{"compound": "tetragonal PbBa4O5", "space_group": "I4", "system": "+3% (001) biaxial strain", "method": "DFT (PBEsol)", "volume [Å³ per atom]": 20.8}
{"compound": "orthorhombic AgBaP", "space_group": "Cmcm", "method": "r2SCAN+rVV10", "volume [Å³ per atom]": 25.7, "measured": "AgBaP (P63/mmc): volume 25.76 Å³/atom (diffraction)"}
{"compound": "antiperovskite Mg3NAs", "space_group": "Pm-3m", "method": "vdW-DF", "volume [Å³ per atom]": 15.9}
{"compound": "wolframite InTaO4", "space_group": "P2/c", "system": "-0.5% biaxial strain in the (001) plane", "method": "DFT (r2SCAN)", "volume [Å³ per atom]": 12.0, "measured": "unstrained InTaO4 (P2/c): volume 11.98 Å³/atom (diffraction)"}
{"compound": "monoclinic GeBiTe2Se", "space_group": "C2", "method": "PET-OMat-S+D3(BJ) (machine-learned potential)", "volume [Å³ per atom]": 30.8}
{"compound": "tetragonal AlIn2MgSr", "space_group": "I-4m2", "method": "DFT (PBEsol)", "volume [Å³ per atom]": 25.6}
{"compound": "CaGa3Al", "space_group": "I4mm", "method": "DFT (r2SCAN)", "volume [Å³ per atom]": 20.2}
{"compound": "GeSi11", "space_group": "P-4m2", "method": "DFT (PBEsol)", "volume [Å³ per atom]": 20.3}